Formula, Symmetry, lab value, Theory, Heat of formation [eV/atom]
Ta3MoNi2, Fmm2, -, r2SCAN meta-GGA, -0.18
rhombohedral FeSiS3, "R3c, no. 161", -, r2SCAN meta-GGA, -0.45
rhombohedral LiBiS2, "R-3m, no. 166", -, r2SCAN+rVV10, -0.87
BaSrAl8Te14, C2, -, r2SCAN+rVV10, -0.73
cubic Na5Ni3H12, "Im-3m, no. 229", -, DFT (PBE), -0.15
rhombohedral Al3NSO6, "R3m, no. 160", -, r2SCAN meta-GGA, -2.38
NdNbN2, Fd-3m, -, DFT (PBE), -1.13
tetragonal Ca2Pd2In, "P4/mbm, no. 127", -, r2SCAN meta-GGA, -0.71
kieserite (MgSO4·H2O), -, "formation enthalpy = -1602.1 kJ/mol for MgSO4(H2O) (kieserite, 298 K)", DFT (PBE), -1.65
tetragonal ZnPS3, "P4_2, no. 77", -, r2SCAN meta-GGA, -0.45
cubic germanium(II) iodide, "Fd-3m, no. 227", "GeI2 (P-3m1): formation enthalpy = -77.83 kJ/mol (powder, 298 K, solution calorimetry)", r2SCAN meta-GGA, -0.31
BaB2O4, R-3c, -, r2SCAN+rVV10, -2.92
CsLuTiO4, P4/nmm, -, HSE06 hybrid DFT, -3.01
orthorhombic Mn2O3(OH), "Pmn2_1, no. 31", -, r2SCAN+U, -1.72
rhombohedral nickel monoselenide, -, NiSe (phase not stated): formation enthalpy = -14.1 kcal/mol (298 K), DFT (PBE), -0.28
cubic CsRbPdI6, "F-43m, no. 216", -, HSEsol, -0.88
monoclinic GdTa4C5, "C2/m, no. 12", -, r2SCAN meta-GGA, -0.60
tetragonal KAg2VS4, "I-42m, no. 121", -, r2SCAN meta-GGA, -0.78
K2Li4S3, I4/mmm, -, r2SCAN+rVV10, -1.45
rhombohedral MgFeO3, "R3, no. 146", -, r2SCAN meta-GGA, -2.03
cubic SrEuNb2O6, "Fm-3m, no. 225", -, r2SCAN meta-GGA, -3.07
tetragonal Sr2Fe3O4Cl2, "I4/mmm, no. 139", -, r2SCAN meta-GGA, -1.96
monoclinic K3LiIrO4, "C2/m, no. 12", -, r2SCAN meta-GGA, -1.41
orthorhombic SrMgSi, "Pnma, no. 62", -, DFT (PBE), -0.40